Computed values

Crystal & Space group & Method & Remark & Heat of formation [eV/atom] & expt. \\
\hline
Cs2CuF4 & I4/mmm & optB88-vdW & doubtful: it includes the strain energy of another functional's geometry & -2.6 & - \\
YAgAs2 & P4/nmm & SevenNet-0 (machine-learned potential) & - & -0.8 & - \\
cubic SRO & - & MS2 & doubtful: it includes the strain energy of another functional's geometry & -2.0 & - \\
Gd2Rh12As7 & P-3 & PBE+U & - & -0.7 & - \\
CdGeBi2 & P-4m2 & LAK & doubtful: it includes the strain energy of another functional's geometry & 0.4 & - \\
modified-fluorite ruthenium dioxide & - & r2SCAN meta-GGA & - & -1.1 & RuO2 (P42/mnm): formation enthalpy -305.1 kJ/mol (298 K, Kubaschewski thermochemical tables) \\
KScHf2O6 & Pmm2 & r2SCAN meta-GGA & doubtful & -3.4 & - \\
La3Al & Pm-3m & GGA-PBEsol & - & -0.2 & - \\
CuGa5Se8 & P-42m & GGA-PBEsol & - & -0.5 & - \\
PtPd3Ge2Si2 & Amm2 & MACE-MPA-0 (machine-learned potential) & - & -0.5 & - \\
Na2Cd2CTe & Pmm2 & MS2 & doubtful: it includes the strain energy of another functional's geometry & 0.3 & - \\
digallium pentatelluride & I4/m & GGA-PBEsol & - & -0.2 & - \\
Cs3CuF5 & P4/mbm & GGA-PBE & - & -2.3 & - \\
zinc germanium nitride & R3m & GGA-PBEsol & doubtful: it includes the strain energy of another functional's geometry & -0.1 & - \\
Zr2GeSiTe8 & Pmmm & GGA-PBE & - & -0.2 & - \\
Li2Be2CTe & P4mm & r2SCAN+D3(BJ) & doubtful: it includes the strain energy of another functional's geometry & -0.1 & - \\
SnHgS2 & P-4m2 & DFT-LDA & - & -0.2 & - \\
ordered Mo0.5W0.5Se2 & P-6m2 & PET-OMAD-S (machine-learned potential) & doubtful: it includes the strain energy of another functional's geometry & -0.6 & - \\
Nb2W2CN3 & Cmmm & PET-MAD-S 1.6 (machine-learned potential) & - & -0.5 & - \\
AlB5N6 & Amm2 & DFT-LDA & - & -1.3 & - \\
BaZnSbF & P4/nmm & LAK & - & -2.0 & - \\
Fe2CoPt3Ni2 & Pmm2 & SCAN & doubtful: it includes the strain energy of another functional's geometry & -0.3 & - \\
Zn2C & Pnnm & AM05 & - & 0.7 & - \\
HfV2Nb2N5 & R3m & GGA-PBEsol & - & -1.3 & - \\